Simulation summary

Task: estimate the r²SCAN result for Co1 Ir7 Ru4 in No. 5 (uniaxially strained by -1.2% along [010]).
Answer: lattice constant a 8.903 Å, lattice constant b 7.959 Å, lattice constant c 4.665 Å, density 18.44 g/cm³, mean distance to the nearest neighbour 2.634 Å and shortest distance from Ru to its first shell of neighbours 2.632 Å

Task: estimate the mBJ result for CuAu-ordered InGaP2 in P-4m2 (-1.2% biaxial strain in the (001) plane).
Answer: hole mass (harmonic mean over directions) 0.280 m_e

Q: What does PBEsol give for Mg4S2SeTe in I-42m?
A: The volume is 25.8 Å³/atom.

Q: What does r²SCAN give for Al4 In1 N7 Y2 in No. 160?
A: The hole mass (harmonic mean over directions) is 0.725 m_e.

Q: What does B1WC give for Mg3 O6 W1 in No. 146?
A: The computed smallest direct gap is 4.958 eV.

Q: What does PBEsol give for C1 Ge3 Pb2 Si2 in No. 35?
A: The energy of formation is 0.44 eV/atom.

Q: What does PBEsol give for ε-tungsten hemicarbide ((11-20) plane strained biaxially by -2%)?
A: The volume is 12.1 Å³/atom.

Q: What does PBEsol give for Ni1 Pd1 Sn1 in No. 129?
A: The energy of formation is -0.35 eV/atom.

Q: What does r²SCAN give for Ba1 O6 P1 Pd1 in No. 149?
A: The lattice constant a is 4.933 Å, the lattice constant c is 5.773 Å, the density is 5.060 g/cm³ and the mean distance to the nearest neighbour is 1.840 Å.

Task: estimate the r²SCAN result for Hg1 Pd5 in No. 12.
Answer: density of states within about 0.2 eV of the Fermi level 1.339 states/eV per atom

Q: What does rVV10+U give for Ho1 Na1 O2 in No. 166?
A: The volume is 14.0 Å³/atom.

Q: What does PET-OMat-S (machine-learned potential) give for Nb3 Pb2 Ti3 in No. 155?
A: The energy of formation is -0.01 eV/atom.

Q: What does PBEsol give for Mg5 Pb1 Se6 in No. 12 (remark: without LO-TO splitting)?
A: The top optical phonon is 289 cm-1.

Q: What does HSE06 give for γ-caesium lead triiodide ((001) plane strained biaxially by -0.75%)?
A: The volume is 47.1 Å³/atom.
Experimentally, unstrained CsPbI3 (Pnma) has a volume of 44.51 Å³/atom (295 K, diffraction).

Q: What does rVV10 give for C6 F4 I2 in No. 14?
A: The computed band gap is 2.58 eV.

Task: estimate the MS-PBEl result for cubic triiron tetraoxide (uniaxially strained by -1% along [110]).
Answer: net moment 0.57 μB/atom
As measured, unstrained Fe3O4 (magnetite, Fd-3m) has a saturation moment per atom of 0.586 μB (0 K).

Q: What does PET-MAD-S 1.6 (machine-learned potential) give for In6PBi2Sb3 in Cm (+3% uniaxial strain along [001])?
A: The volume is 34.7 Å³/atom.

Q: What does PBEsol give for Mn2Hg2S3Te in Pmmm (remark: not the ground state)?
A: The computed band gap is 0.00 eV.

Task: estimate the HSE06+D3 result for COTe in R3m (+1% uniaxial strain along [11-20]).
Answer: computed band gap 3.99 eV

Q: What does LDA give for 2H-ScCuO2 in P63/mmc?
A: The computed band gap is 2.34 eV.
When ScCuO2 (phase not stated) is measured, the optical gap is 3.3 eV.

Q: What does BEEF-vdW give for Ni1 Ta7 in No. 139?
A: The volume is 17.5 Å³/atom.

Task: estimate the PBEsol result for Au9 Cu1 Ni2 in No. 65.
Answer: energy of formation 0.01 eV/atom

Task: estimate the PBEsol result for Al6 B1 Sb8 Sc1 in No. 156.
Answer: volume 28.4 Å³/atom

Task: estimate the HSE06 result for Ga8AsP3Sb4 in C2.
Answer: computed smallest direct gap 1.441 eV

Task: estimate the GW (G0W0 from r²SCAN) result for chalcopyrite magnesium silicon diphosphide in No. 122 (-4.5% strain along the [110] axis, no transverse cell relaxation).
Answer: computed smallest direct gap 2.157 eV
In experiments on unstrained MgSiP2 (I-42d), the band gap is 2.2 eV.

Q: What does HSE03 give for Ge1 Ru3 Si2 Zr3 in No. 189 (ordered P-62m structure with 50% unlike-atom pairs)?
A: The density of states within about 0.4 eV of the Fermi level is 0.369 states/eV per atom.

Task: estimate the r²SCAN result for Fe1 Li1 S2 in No. 141 (remark: doubtful: it includes the strain energy of another functional's geometry).
Answer: energy of formation -0.73 eV/atom

Q: What does HSE06+D3(BJ) give for C4H12Sn in Pnma?
A: The mean electron mass is 0.53 m_e.

Q: What does r²SCAN give for Li2Ga2SiS6 in Cc?
A: The energy of formation is -1.08 eV/atom.

Q: What does HSE06 give for Al2 In2 Li4 S5 Se3 in No. 1 ((100) plane strained biaxially by +1%)?
A: The computed band gap is 3.57 eV.

Task: estimate the optPBE-vdW result for carbon diselenide in No. 136.
Answer: volume 33.2 Å³/atom

Task: estimate the r²SCAN+D3(BJ) result for In2 S1 Se2 in No. 160 (with the lattice vectors of Sb<sub>2</sub>SSe<sub>2</sub>).
Answer: computed smallest direct gap 0.966 eV